[HSE] VCo3Te4 in P-43m: calculated band gap Eg = 0.00 eV
[PBEsol+DMFT] WMo3N4 in Pmm2: calculated band gap Eg = 0.00 eV
[DD-r²SCANH] SrMgSbH in P3m1: calculated band gap Eg = 2.38 eV
[GGA-PBEsol] WVN in P3m1: calculated band gap Eg = 0.00 eV
[GGA-PBEsol] trigonal Na₂Sb₂Th in P3̄m1: calculated band gap Eg = 0.83 eV
[optB86b-vdW] CaNiGa6 in P4/mmm, on the lattice of CaAuGa6: calculated band gap Eg = 0.00 eV
[HSE] Rh2In3 in P-3m1, -2.4% uniaxial strain along [0001]: calculated band gap Eg = 0.00 eV
[HSE] hexagonal AlHf₄N₂Zn in P6̄m2: calculated band gap Eg = 0.00 eV
[GLLB-SC] trigonal AlIn₂N₃ in P3̄m1, at 3 GPa: calculated band gap Eg = 2.22 eV
[DSH] CsKPdGe2 in P-6m2: calculated band gap Eg = 1.11 eV
[SCAN] tetragonal Cs₂NaNbSe₄ in I4̄2m: calculated band gap Eg = 2.10 eV
[rVV10] trigonal S₁₀Sn₃Zr₂ in P3̄m1: calculated band gap Eg = 0.83 eV
[PBEsol+U] BeZnS2 in Pmc21: calculated band gap Eg = 3.42 eV
[DFT-LDA] tetragonal GeSi₃ in P4̄m2, +0.8% uniaxial strain along [100]: calculated band gap Eg = 0.30 eV
[rVV10] hexagonal AuBCa in P6̄m2: calculated band gap Eg = 0.00 eV
[GW (G₀W₀@HSE06)] rhombohedral Al₄As₃GaP₂ in R3m: calculated band gap Eg = 2.08 eV
[HSE] tetragonal NNb₂Ti in P4/nmm, on the lattice of HfNb2N: calculated band gap Eg = 0.00 eV
[WC] monoclinic Ge₃Si₄Sn in Cm, -3% biaxial strain in the (001) plane: calculated band gap Eg = 0.00 eV
[WC] orthorhombic WP₂ (tungsten diphosphide) in Cmc2₁, +1% biaxial strain in the (001) plane: calculated band gap Eg = 0.00 eV [measured: unstrained WP2 (Cmc21): band gap 0 eV (a metal, no gap)]
[MS1] hexagonal N₃TaW₂ in P6₃mc: calculated band gap Eg = 0.00 eV
[GGA-PBEsol] monoclinic CdLi₂SSeSnTe₂ in Cm: calculated band gap Eg = 0.52 eV
[HSE] NaLaSn2O6 in R3, on the lattice of NaLaTi2O6: calculated band gap Eg = 5.22 eV
[PBEsol+D3(BJ)] rhombohedral Al₂As₅BGa₂ in R3m: calculated band gap Eg = 0.18 eV
[optB86b-vdW] rhombohedral Cu₅S₂SeTe₂ in R3m: calculated band gap Eg = 0.00 eV